DFT results

compound & symmetry & system & experimental value & functional & remark & volume [Å³ per atom] \\
\hline
AgAs2CuGa4Te4 & No. 21 & under 2 GPa & - & PET-MAD-S 1.6 (machine-learned potential) & - & 26 \\
Zr2IrPt3Si4 & P-4m2 & - & - & PET-OMat-S (machine-learned potential) & - & 16 \\
CI$_{2}$Se$_{4}$ & Pna2$_{1}$ & - & - & r2SCAN+D3(BJ) & doubtful: it relaxed to a cell whose proportions differ from the given one's by over 8% & 30 \\
rhombohedral graphite (C) & R$\bar{3}$m & - & volume = 8.74 Å³/atom (diffraction) & DFT (LDA) & - & 9 \\
BiSbS$_{4}$ & P1 & - & - & PET-OMAD-S+D3(BJ) (machine-learned potential) & - & 21 \\
Na3Ba3As2Bi & P-62m & - & - & hybrid DFT (HSE06) & - & 32 \\
TiPbBa$_{2}$O$_{6}$ & Fm$\bar{3}$m & - & - & DFT-PBEsol & - & 14 \\
Au$_{7}$Ge & Fm$\bar{3}$m & - & - & PET-OMat-S (machine-learned potential) & - & 18 \\
AgLi$_{5}$Se$_{4}$ & C2/m & - & - & SevenNet-l3i5 (machine-learned potential) & - & 23 \\
TiZr$_{3}$Sb$_{4}$ & P$\bar{6}$m2 & P$\bar{6}$m2 ordering, 0% unlike pairs & - & DFT (r2SCAN) & - & 24 \\
Hg$_{2}$PbTe$_{3}$ & P$\bar{3}$m1 & under an applied pressure of 3 GPa & - & TM & - & 28 \\
Al$_{3}$Ga$_{5}$TeSe$_{7}$ & P3m1 & - & - & HSE06+D3 & - & 26 \\
Ge2SSe & Pmn21 & - & - & rev-vdW-DF2 & - & 22 \\
Cd$_{3}$AuCa & I4mm & - & - & DFT-PBEsol & - & 23 \\
Ag$_{3}$Ni$_{4}$Co & P4mm & (100)-plane biaxial strain: -1.5% & - & MACE-MPA-0 (machine-learned potential) & - & 13 \\
AlGa$_{6}$AsSb$_{6}$ & R3m & - & - & DFT (r2SCAN) & - & 28 \\